Simulation summary

crystal, symmetry, theory, atomic volume [Å3/atom], experiment
BaS8, C2, r2SCAN, 29, -
Co4Ga5Pt, No. 123, r2SCAN, 12, -
LiNbO3, No. 18, HSE06, 11, "LiNbO3 (R3c): volume 10.63 Å³/atom (293 K, diffraction)"
As3Se2, No. 166, r2SCAN+rVV10, 22, -
GaNY3, No. 221, r2SCAN, 21, -
GeSe, No. 29, r2SCAN+D4, 24, GeSe (Pnma): volume 22.91 Å³/atom (diffraction)
BH4P, No. 59, r2SCAN+rVV10, 10, -
B20 RhGe, P213, r2SCAN, 15, RhGe (Pnma): volume 15.01 Å³/atom (diffraction)
AsBa3, No. 12, r2SCAN+rVV10, 55, -
PdRhW, No. 44, r2SCAN, 15, -
CuInSSe, No. 24, r2SCAN, 23, -
VSbO4, I41md, r2SCANh, 11, -
Hf6MoZn5, No. 65, r2SCAN, 18, -
CuGa2O4, I41/amd, r2SCAN+U, 10, -
AlLiSe2, No. 122, r2SCAN+rVV10, 23, -
Ge2Pa3, No. 127, r2SCAN, 23, -